Computed values

| Compound | Space group | System | Method | Bulk modulus K [GPa] | measured |
|---|---|---|---|---|---|
| SrGaSiH | #156 | -1% biaxial strain in the (0001) plane | PBEsol | 59 | - |
| galena (PbS) | - | - | PBEsol | 60 | bulk modulus 52.9 GPa |
| NaInSe2 | #166 | +2.4% biaxial strain in the (0001) plane | PBEsol | 36 | - |
| RuCoGa2 | #123 | - | PET-OMAD-S (machine-learned potential) | 191 | - |
| MgZnS2 | P-4m2 | - | PET-OMAD-S (machine-learned potential) | 65 | - |
| TaMo2 | #164 | - | EAM (force field) | 245 | - |
| CaZnO2 | #141 | - | SevenNet-0 (machine-learned potential) | 119 | - |
| NbTaRuC | #187 | - | PBEsol | 268 | - |